Calculated properties

crystal; symmetry; system; expt.; method; remark; result
CsCl-type AlIr; -; -; -; DFT (r2SCAN); without LO-TO splitting; ω_max(Γ) 297 1/cm
C11b NbSi2; I4/mmm, no. 139; -; NbSi2 (P6222): volume 14.60 Å³/atom (diffraction); DFT-PBEsol; -; volume 14.5 Å³/atom
PbFe5; P-3m1, no. 164; on the lattice of Fe5Ge; -; PBEsol+DMFT; -; "largest screened d-shell local moment in the paramagnetic phase 2.229 Bohr magnetons; largest instantaneous d-shell magnetic moment 2.537 Bohr magnetons"
CH3SiNO; Pnma, no. 62; at 2 GPa; -; r2SCAN+D3(BJ); -; "longest N–X distance (X = first-shell neighbor) 1.191 Å; ΔV/V -12.41 %"
W2S3Se; R3m, no. 160; -; -; rVV10; -; volume 19.2 Å³/atom
Ni2Pt7; P-31m, no. 162; spins ferromagnetic; -; MS-PBEl; doubtful: it includes the strain energy of another functional's geometry; enthalpy of formation -0.11 eV/atom
CuPt9Cr2; I4/mmm, no. 139; I4/mmm order with 56% unlike pairs; -; DFT-PBEsol; -; "DOS within ~0.4 eV of E_F 1.101 states/eV per atom; spin polarisation near the Fermi level 36.13 %; largest local magnetic moment (spin contribution) 2.463 Bohr magnetons; ΔE relative to the P4/mmm configuration -1.539 meV atom⁻¹"
GaZnLiRh; Pm, no. 6; +2.25% uniaxial strain along [001]; -; DFT (r2SCAN); -; "DOS within ~0.2 eV of E_F 0.264 states/eV per atom; ΔE vs. the undeformed cell 2.801 meV atom⁻¹; uniaxial tensile stress (negative in compression) 2.949 GPa"